Computed values

When chlorine (space group Pbca) (at 4 GPa) is calculated with r²SCAN+D3(BJ), the V/N is 22.0 Å³/atom. Measurements on Cl (Cmce) at ambient pressure find a volume of 29.05 Å³/atom (diffraction). When TaNbW2Co8 (space group P3m1) (-4.5% uniaxial strain along [1-100]) is calculated with DFT-PBEsol, the V/N is 11.7 Å³/atom. When Hf2GeSiO8 (space group P-4m2) is calculated with DFT-PBEsol, the V/N is 11.7 Å³/atom. We ran DFT-r2SCAN on Zr6PdGa (space group Pm-3) and found that its V/N is 20.5 Å³/atom. When CsLi2Cl3 (space group P-4m2) is calculated with DFT-PBEsol, the V/N is 24.6 Å³/atom. When K4Pt2Te3Se (space group Cm) (+1.6% biaxial strain in the (100) plane) is calculated with DFT-r2SCAN, the V/N is 32.0 Å³/atom. We ran r²SCAN+D3(BJ) on PbP (space group R-3m) and found that its V/N is 28.6 Å³/atom. We ran PET-OMat-S (machine-learned potential) on HfFe4Al8 (space group I4/mmm) and found that its V/N is 14.0 Å³/atom. We ran mBEEF on ScAgSe2 (space group P-3m1) (+1.5% biaxial strain in the (10-10) plane) and found that its V/N is 22.6 Å³/atom. When K2YBiS4 (space group P2/m) is calculated with PET-OMAD-S (machine-learned potential), the V/N is 25.8 Å³/atom. We ran DFT-r2SCAN on TaAsP (space group P2/c) (+0.8% uniaxial strain along [010]) and found that its V/N is 17.1 Å³/atom. When La3NiN3 (space group P4/mmm) is calculated with DFT-PBEsol, the V/N is 17.0 Å³/atom.